{"formula": "ordered AlP₀.₂₅As₀.₇₅", "sg": "No. 160", "xc": "GGA-PBEsol", "mean electron effective mass [m_e]": 0.32}
{"formula": "AuKSe₂", "sg": "No. 127", "case": "(100)-plane biaxial strain: -3%", "xc": "r²SCAN", "lattice constant c [Å]": 3.583, "density [g/cm³]": 6.058, "mean distance to the nearest neighbour [Å]": 2.708, "shortest distance from K to its first shell of neighbours [Å]": 3.399, "longest distance from K to its first shell of neighbours [Å]": 3.995, "strain normal to the (100) plane [%]": 2.741, "expt.": "unstrained AuKSe2 (P4/mbm): a = 7.699, c = 3.665 Å (diffraction)"}
{"formula": "ordered Ba₀.₂₅Sr₀.₇₅HP", "sg": "No. 44", "xc": "MS-PBEl", "volume [Å³/atom]": 24}
{"formula": "Cr3Si-type V₃As", "xc": "HSE", "volume [Å³/atom]": 13}
{"formula": "Ta₂SbAsO₁₀", "sg": "No. 81", "xc": "SevenNet-0 (machine-learned potential)", "formation energy [eV/atom]": -2.0}
{"formula": "Ga4Se5S", "sg": "Cm", "xc": "r²SCAN+D3(BJ)", "theoretical band gap [eV]": 1.2}
{"formula": "ordered Ba₀.₅Ca₀.₅As", "sg": "No. 187", "xc": "SevenNet-0 (machine-learned potential)", "remark": "without LO-TO splitting", "highest zone-center phonon frequency [cm-1]": 185}
{"formula": "InHg₂AgSe₃S", "sg": "No. 8", "xc": "MACE-MPA-0+D3(BJ) (machine-learned potential)", "formation energy [eV/atom]": -0.3}
{"formula": "Nb2AsP", "sg": "Pc", "case": "+5.4% shear strain between [100] and [010]", "xc": "vdW-DF3-opt1", "energy relative to the unstrained cell [meV/atom]": 11.64, "shear stress [GPa]": 4.214}
{"formula": "RhMgAgH₆", "sg": "No. 216", "case": "at the lattice parameters of NaMgRhH₆", "xc": "HSE", "theoretical smallest direct gap [eV]": 4.486}
{"formula": "In₂MgSe₄", "sg": "No. 121", "case": "(110)-plane biaxial strain: +0.8%", "xc": "rev-vdW-DF2", "theoretical band gap [eV]": 1.0}
{"formula": "Pb₃Sn", "sg": "No. 115", "xc": "r²SCAN", "density [g/cm³]": 7.624, "mean distance to the nearest neighbour [Å]": 2.956, "mean distance from Sn to its 4 nearest neighbours [Å]": 2.943, "mean distance from Pb to its 4 nearest neighbours [Å]": 2.979}
{"formula": "Cu₄ZrCd", "sg": "No. 216", "xc": "PET-OMat-S (machine-learned potential)", "bulk modulus [GPa]": 118}
{"formula": "Bi₂BaO₆", "sg": "No. 162", "xc": "GW (G0W0 from HSE06)", "theoretical band gap [eV]": 3.7, "expt.": "optical gap = 1.93 eV (diffuse reflectance)"}
{"formula": "CdLiN", "sg": "No. 160", "xc": "r²SCAN", "theoretical band gap [eV]": 0.0}
{"formula": "Pb₄Mg₃S₇", "sg": "No. 166", "case": "+2.25% [0001] uniaxial strain, lateral dimensions fixed", "xc": "r²SCAN+SOC", "density of states within about 0.4 eV of the Fermi level [states/eV per atom]": 0.048}
{"formula": "AlNiRuSc", "sg": "No. 216", "xc": "PET-OMat-S (machine-learned potential)", "lowest optical phonon at the zone centre (negative if imaginary) [cm⁻¹]": 184.9}
{"formula": "Ge₂W", "sg": "No. 139", "xc": "HSE", "density of states within about 0.2 eV of the Fermi level [states/eV per atom]": 0.108}
{"formula": "GaAl2P2Sb", "sg": "I-4m2", "case": "+1% biaxial strain in the (001) plane", "xc": "HSE", "theoretical smallest direct gap [eV]": 1.773}
{"formula": "Zr₃MgO", "sg": "No. 221", "xc": "MS-PBEl", "formation energy [eV/atom]": -1.0}
{"formula": "gray tin (Sn)", "xc": "PBEsol+D3(BJ)", "remark": "without LO-TO splitting", "highest zone-center phonon frequency [cm-1]": 192, "expt.": "Sn (alpha (diamond cubic), Fd-3m): highest zone-centre phonon = 196.7 cm⁻¹ (film, 300 K, Raman mapping)"}
{"formula": "AlB₄N₅", "sg": "No. 160", "case": "at 5 gigapascals", "xc": "r²SCAN", "lowest optical phonon at the zone centre (negative if imaginary) [cm⁻¹]": 182.7, "mean lattice thermal conductivity at 300 K [W/(m K)]": 212.6, "lattice thermal conductivity across the c axis at 300 K [W/(m K)]": 276.2, "mean lattice thermal conductivity at 300 K with a single isotope of each element [W/(m K)]": 261.6}
{"formula": "Ga₂AgCuSe₄", "sg": "No. 82", "xc": "MS1", "energy of mixing from CuGaSe2 and AgGaSe2 in the I-42d structure [meV/atom]": 9.876}
{"formula": "Cd2SnPbGe2P2As2", "sg": "P1", "case": "+1.6% biaxial strain in the (100) plane, other dimensions held", "xc": "GGA-PBEsol", "theoretical band gap [eV]": 0.0}